Calculated properties

hexagonal Ti2CAs (No. 194)
functional: SevenNet-l3i5 (machine-learned potential)
remark: doubtful: it relaxed to a cell whose proportions differ from the given one's by over 8%
lowest optical phonon at the zone centre (negative if imaginary): 90.00 cm⁻¹

tetragonal Al3IrLa (No. 107)
functional: PBEsol
bulk modulus: 98 GPa

tetragonal Ag3LiI4 (No. 121)
functional: r2SCAN+rVV10
volume: 33.8 Å³/atom

Li2CaOSe (P4/mmm)
functional: PBEsol
lowest optical phonon at the zone centre (negative if imaginary): 52.36 cm⁻¹
mean electronic relative permittivity: 5.036
long-wavelength refractive index (mean over directions): 2.244
birefringence (extraordinary less ordinary index): -0.050

tetragonal CaLi4N2 (No. 141)
functional: PBEsol
lowest optical phonon at the zone centre (negative if imaginary): 99.16 cm⁻¹
mean electronic relative permittivity: 6.114
mean lattice thermal conductivity at 300 K: 6.485 W/(m K)
lattice thermal conductivity across the c axis at 300 K: 7.937 W/(m K)
lattice thermal conductivity along the c axis at 300 K: 3.582 W/(m K)
mean lattice thermal conductivity at 300 K with a single isotope of each element: 6.659 W/(m K)

tetragonal Bi2Pb4O (No. 139)
functional: BLYP
volume: 32.4 Å³/atom

cubic Ru7Co (No. 225)
functional: LDA
volume: 12.8 Å³/atom

monoclinic Co2FeVTa2 (No. 12)
functional: r2SCAN-L
density of states within about 0.4 eV of the Fermi level: 1.140 states/eV per atom

FePt2Ni (P4/mmm), -0.5% biaxial strain in the (001) plane
functional: r²SCAN
volume: 13.5 Å³/atom

La2O2Te (P-3m1)
functional: r²SCAN
elastic constant C13: 58.74 GPa
elastic constant C33: 161.1 GPa
elastic constant C44: 56.09 GPa
Poisson's ratio (Hill average): 0.272
longitudinal speed of sound in a polycrystal: 4.781 km/s
transverse speed of sound in a polycrystal: 2.675 km/s

Pt2Zn2Si (P-3m1), on the lattice of Pt2Zn2Ge
functional: PBEsol
density of states within about 0.2 eV of the Fermi level: 0.331 states/eV per atom
Drude plasma energy (mean over directions): 6.315 eV
Drude plasma energy (in the basal plane): 6.858 eV
Drude plasma energy (along c): 5.055 eV
resistivity times mean free path, ρλ (mean over directions): 10.87 10⁻¹⁶ Ω m²
resistivity times mean free path, ρλ (in the basal plane): 9.548 10⁻¹⁶ Ω m²

tetragonal SnAg2MnTe4 (No. 121)
functional: PBEsol
lowest optical phonon at the zone centre (negative if imaginary): 34.64 cm⁻¹

cubic PdMo3 (No. 223)
functional: rSCAN
formation energy: 0.10 eV/atom

ZrNi2P2 (I4/mmm), -0.5% biaxial strain in the (100) plane
functional: HSE06
volume: 12.7 Å³/atom

orthorhombic Sn2Ge4SiC (No. 42), +0.8% uniaxial strain along [001]
functional: PBEsol
remark: without LO-TO splitting
highest zone-center phonon frequency: 547 cm-1

monoclinic GdSiO (No. 12)
functional: r²SCAN
volume: 17.8 Å³/atom

trigonal Fe2Si (No. 164)
functional: LDA
volume: 10.2 Å³/atom

bromellite (BeO), -0.75% biaxial strain in the (11-20) plane
functional: HSE06+BSE
binding energy of the lowest direct exciton: 0.668 eV
energy of the lowest bright exciton: 8.969 eV
refractive index at 589 nm with excitons: 1.791
experiment: unstrained BeO (hexagonal, P63mc): refractive index 1.719 (293 K); unstrained BeO (wurtzite, P63mc): exciton binding energy 175 meV

monoclinic AlGaInYN4 (No. 6)
functional: optPBE-vdW
volume: 13.9 Å³/atom

cubic Tl2MoNaF6 (No. 225)
functional: HSE06
lattice constant a: 8.711 Å
density: 6.447 g/cm³
mean distance to the nearest neighbour: 2.284 Å
experiment: a = 8.64 Å (powder, X-ray diffraction), density 6.45 g/cm³ (elpasolite, powder)

orthorhombic SnSeS (No. 24)
functional: r²SCAN
mean distance from S to its 2 nearest neighbours: 2.420 Å

rhombohedral Mg2BaLi2Ge2 (No. 166)
functional: PET-OMAD-S (machine-learned potential)
volume: 22.3 Å³/atom
experiment: volume 22.88 Å³/atom (298 K, diffraction)

orthorhombic RuNbZr2N4 (No. 25)
functional: HSE06
calculated band gap: 0.00 eV

Ti2Pt2S6TeSe (Cm)
functional: r2SCAN+D3(BJ)
remark: without LO-TO splitting
highest zone-center phonon frequency: 433 cm-1

GdCo3Pt2 (P6/mmm)
functional: HISS
density of states within about 0.4 eV of the Fermi level: 0.353 states/eV per atom
spin polarisation near the Fermi level: -5.62 %
largest spin moment on one atom: 6.998 μB

monoclinic CdAg2SiSe3Te (No. 8)
functional: r²SCAN
formation energy: -0.38 eV/atom

orthorhombic Hg4PbTe5 (No. 44)
functional: PBEsol
hole mass (harmonic mean over directions): 1.184 m_e

double perovskite La2MgGeO6, at 10 GPa
functional: PBE0
lowest optical phonon at the zone centre (negative if imaginary): 41.84 cm⁻¹

rhombohedral SnIn2Au3 (No. 155)
functional: PET-OMat-S (machine-learned potential)
lowest optical phonon at the zone centre (negative if imaginary): 28.28 cm⁻¹

orthorhombic WVS4 (No. 38)
functional: HSE06+D3(BJ)
remark: doubtful
bulk modulus: 70 GPa

rhombohedral Sc2NS (No. 160)
functional: PBEsol
density of states within about 0.2 eV of the Fermi level: 0.440 states/eV per atom
mean Fermi velocity: 3.535 10⁵ m/s
shear modulus (Hill average): 104.7 GPa
Young's modulus (Hill average): 254.4 GPa
elastic constant C11: 277.6 GPa
elastic constant C12: 81.67 GPa

monoclinic WBaO4 (No. 11)
functional: r²SCAN
volume: 14.9 Å³/atom